Simulation summary

| crystal | space group | case | theory | atomic volume [Å3/atom] | experiment |
|---|---|---|---|---|---|
| GaAsO3 | R3m | - | SCAN | 12.4 | - |
| GaAl2BP4 | R3m | +1.2% biaxial strain in the (0001) plane | PET-OMat-S (machine-learned potential) | 18.9 | - |
| CaNiZn4 | P-6m2 | - | PBEsol | 15.9 | - |
| K3MgZnBiO6 | C2 | - | HSE06 | 13.7 | - |
| greenockite (CdS) | - | - | r2SCAN | 25.5 | volume 25.12 Å³/atom (diffraction) |
| Th3P4-type Hf3N4 | - | - | r2SCAN | 10.8 | volume 10.75 Å³/atom (diffraction) |
| BaNb2O6 | C2/m | - | PBEsol | 15.5 | BaNb2O6 (P21/c): volume 13.86 Å³/atom (diffraction) |
| B20 CoSi | - | +2.4% axial strain in the [110] direction | LDA | 10.5 | - |